Calculated properties

## W₃GeSi₅ (space group Cm)
rev-vdW-DF2 results
mean atomic volume: 13.9 Å³/atom

## ScAlN₂ (space group I4₁/amd)
RPBE results
mean atomic volume: 10.3 Å³/atom

## matlockite (PbFCl) (space group P4/nmm), (100)-plane biaxial strain: -2%
PET-OMAD-S (machine-learned potential) results
mean atomic volume: 19.5 Å³/atom
experiment: unstrained PbFCl (P4/nmm): volume 20.40 Å³/atom (diffraction)

## ZnCd₃Se₂Te₂ (space group P3m1)
DFT-PBE results
mean atomic volume: 31.4 Å³/atom